Computed values

crystal	space group	case	functional	remark	volume [Å³/atom]	expt.
CdZn$_{5}$S$_{4}$Se$_{2}$	No. 156	-	DFT (LDA)	-	20.5	-
TlSe-type In$_{0.5}$Ga$_{0.5}$Te	No. 140	under 1 GPa	DFT (LDA)	-	27.3	-
CsLiAu2F8	Imm2	-	PET-MAD-S 1.6 (machine-learned potential)	-	17.2	-
IrPdMg$_{2}$	No. 225	-	PET-MAD-S 1.6 (machine-learned potential)	-	15.1	-
Ni$_{7}$Al	No. 139	-	DFT (PBEsol)	-	10.6	-
VPd$_{2}$	No. 71	uniaxially strained by -1.6% along [001]	HSE12s	-	13.9	unstrained VPd2 (Immm): volume 14.18 Å³/atom (diffraction)
CoNiAgCu	No. 25	-	DFT (r2SCAN)	-	12.7	-
fluorite-type AuIn$_{2}$	-	+1% biaxial strain parallel to (110)	PBEsol+D3	-	22.7	unstrained AuIn2 (Fm-3m): volume 22.91 Å³/atom (diffraction)
Zn$_{6}$SeTe$_{5}$	No. 156	-	DFT (PBEsol)	-	27.0	-
roquesite (copper indium sulfide)	-	-	vdW-DF2	-	23.8	volume 21.22 Å³/atom (diffraction)
Sc2Co3Ir3B4	Cmmm	-	DFT (PBEsol)	-	11.5	-
InAu$_{2}$Bi	No. 6	under 8 GPa	MACE-MPA-0 (machine-learned potential)	doubtful: it relaxed to a cell whose proportions differ from the given one's by over 8%	21.4	-
Al3As3Si3Se2S	P31m	-	rVV10	-	24.2	-
Cd3PbSe4	Pmmm	-	MS-PBEl	-	24.9	-
PdZnAs	F-43m	-	DFT (r2SCAN)	-	17.4	-
Zn$_{3}$Al	No. 12	-	DFT (r2SCAN)	-	14.9	-
Hf$_{2}$GaSb$_{3}$	No. 115	under 3 GPa	TPSS	-	21.4	-
SO$_{2}$ (sulphur dioxide)	No. 41	-	r2SCAN+rVV10	-	16.5	volume 18.45 Å³/atom (143 K, diffraction)
ordered Mg$_{0.5}$Zn$_{0.5}$O	No. 115	+1% biaxial strain parallel to (001)	DFT (r2SCAN)	-	11.9	-
HfZrTiSe$_{6}$	No. 149	-	rVV10	-	24.8	-
La$_{3}$AuS$_{6}$	No. 2	-	hybrid DFT (HSE06)	-	25.9	-
K2LaYO4	P2/m	-	CAM-B3LYP	-	17.4	-
ZrAuInSn	No. 47	-	DFT (r2SCAN)	-	20.9	-
ordered Hf$_{0.5}$Zr$_{0.5}$Cl$_{2}$	No. 6	-	PET-OMat-S+D3(BJ) (machine-learned potential)	-	20.8	-
SnSe	Fmm2	at 1 GPa	vdW-DF3-opt2	-	27.8	SnSe (Fm-3m) at ambient pressure: volume 27.27 Å³/atom (diffraction)
In4GaP3Sb2	R3m	+1.6% biaxial strain in the (11-20) plane	hybrid DFT (HSE06)	-	28.8	-
Ag2In2SeS3	C2	+1.5% biaxial strain in the (001) plane	SevenNet-l3i5 (machine-learned potential)	-	26.5	-
Ca$_{2}$LaNbO$_{6}$	No. 146	+2% biaxial strain parallel to (0001)	DFT (LDA)	-	14.0	-
BaLa$_{2}$Ir	No. 160	-	vdW-DF-cx	-	36.1	-
ordered Mg$_{0.2}$Hg$_{0.8}$S$_{0.2}$Te$_{0.8}$	No. 119	+0.75% biaxial strain parallel to (001)	DFT (PBEsol)	-	32.4	-
Sc2Te	P4/nmm	-	DFT (PBEsol)	-	24.5	-
GaB4As2P2Sb	P1	-	PET-OMAD-S (machine-learned potential)	-	14.9	-